Calculated properties

Calculations on Ti₅VNiPd intermetallic [No. 25] (+3% biaxial strain in the (100) plane) with r2SCAN yield a density of states within about 0.2 eV of the Fermi level of 1.070 states/eV per atom, an energy relative to the unstrained cell of 20.96 meV/atom and a mean in-plane stress, positive in tension of 6.994 GPa.
With r2SCAN, we obtain for K3Au2I [P4/mmm] an electron effective mass of 0.34 electron masses.
When SrV2O6 (Pnma) is measured, the volume is 12.49 Å³/atom (diffraction). With vdW-DF3-opt2, we obtain for SrV2O6 [C2/m] (remark: doubtful: it relaxed to a cell whose proportions differ from the given one's by over 8%) a volume of 14.9 Å³ per atom.
With PBEsol, we obtain for Mg₄S₂SeTe [No. 8] a mean distance from the Mg site to its 4 nearest neighbours of 2.566 Å.
Calculations on scandium gallium aluminum nitride (ScGaAl₂N₄) [No. 8] (-2% uniaxial strain along [001]) with PBEsol yield a volume of 11.5 Å³ per atom.
Calculations on VIr₂Zn intermetallic [No. 123] (+2% biaxial strain in the (001) plane) with HSE06 (remark: doubtful) yield an energy relative to the unstrained cell of 11.18 meV/atom.
With HSE06, we obtain for Ti₄S₂Se₅Te [No. 156] (remark: doubtful: it includes the strain energy of another functional's geometry) a formation energy of -1.27 eV per atom.
Calculations on Ta₂V₂CN [No. 156] with r2SCAN yield a volume of 12.2 Å³ per atom.
With HLE17, we obtain for Ba3In2As2P2 [C2] a hole mass (harmonic mean over directions) of 0.495 m_e.
With PBEsol, we obtain for NaYIn2Cl6 [R3] (on the lattice of NaScIn2Cl6) a static dielectric constant of 15.2.
With r2SCAN, we obtain for barium strontium calcium telluride (BaSr₂CaTe₄) [No. 10] a formation energy of -2.01 eV per atom.
Calculations on ZnCdSi2As4 [I-4] with PBEsol (remark: doubtful) yield a mean electronic relative permittivity of 13.73, a mean lattice thermal conductivity at 300 K of 9.723 W/(m K), a lattice thermal conductivity across the c axis at 300 K of 10.07 W/(m K), a lattice thermal conductivity along the c axis at 300 K of 9.021 W/(m K), a mean lattice thermal conductivity at 300 K with a single isotope of each element of 9.954 W/(m K) and a long-wavelength refractive index (mean over directions) of 3.706.